Computed values

[r2SCAN meta-GGA] HgMg₃Te₄(210) surface (P4̄3m): γ_surf = 0.36 J m⁻²
[r²SCAN+rVV10, against HSE06's band edges] PrTeI (Pmmn), hydrogen interstitial (remark: 4f levels left out): depth ΔE of the deepest defect level from the closer of Ec and Ev = 1.03 eV, donor ionization energy ΔED from the conduction band edge = 1.17 eV, acceptor ionization energy ΔEA from the valence band edge = 1.03 eV, defect formation energy of interstitial hydrogen in the +1 charge state for EF at the top of the valence band = 0.71 eV
[RPBE] Hg₅Te₄S(112̄0) surface (R3m) (remark: relaxed again to a volume 11% larger than its try's): RPBE adsorption energy of H = -0.01 eV
[HSE06 hybrid DFT] rhombohedral perovskite GaLaO₃: calculated direct band gap = 5.60 eV; vs experiment: GaLaO3 (Pnma): band gap = 4.4 eV
[r2SCAN meta-GGA] CuHfGe (Pnma): ρ = 11.13 g/cm3, energy relative to competing phases = 14 meV atom⁻¹, atomization energy per atom = 5.28 eV/atom, electronic DOS g(EF) = 0.40 per eV per atom
[an estimate of Ce³⁺'s light (PBEsol ΔSCF and a learned potential's force constants)] YS2 (C2/m): estimated Stokes shift of the Ce³⁺ emission = 0.26 eV, estimated bandwidth of each component of the Ce³⁺ emission doublet at 300 K = 203 meV
[r2SCAN meta-GGA] U₂CaO₆(110) surface (Immm): γ_surf = 0.60 J m⁻²
[G0W0 from r²SCAN (with r²SCAN's spin-orbit coupling added)] CsSbTe2 (R-3m): minimum vertical band gap from one-shot GW with spin-orbit coupling = 1.54 eV, calculated energy difference between the lowest direct and fundamental quasiparticle gaps (G₀W₀ including spin–orbit coupling) = 0.42 eV
[r2SCAN meta-GGA] Mo₃W₂(112) surface (I4/mmm): E_vac − EF = 4.19 eV
[HSE06 hybrid DFT] Ca₂Si₂AsP₃ (C2): V/N = 22.3 Å³/atom
[r2SCAN meta-GGA] Hf₂Se (P6₃/mmc), boron interstitial: binding energy of an extra boron atom to the host lattice = 1.03 eV, lattice volume expansion due to a single boron interstitial = 8.1 Å3, change in the cell's net magnetic moment due to a single boron interstitial = 0.00 μB
[HSE06, as a correction to r²SCAN+rVV10] AgCuAl2S4 (I-42m), (103) surface: HSE06 ionisation potential (IP) = 6.02 eV, EA (HSE06, most stable surface) = 3.41 eV
[r²SCAN+U with 1.7 eV on Co] Ruddlesden-Popper CoNdSrO₄(110) surface (I4mm), on: anion, u: Co 1.7: anion-site hydrogen adsorption energy ΔE_ads = -1.70 eV
[r2SCAN meta-GGA] Ca2RhSi2 (C2/m), (20-1) surface: E_vac − EF = 2.32 eV
[r2SCAN meta-GGA] spinel Ni₂GeO₄, neutral vacant nickel site, Ni-rich: defect formation energy = 3.85 eV
[HSE06, as a correction to r²SCAN+rVV10] SnNiCl₆(0001) surface (P3̄1c): HSE06 ionisation potential (IP) = 8.56 eV, EA (HSE06, most stable surface) = 4.43 eV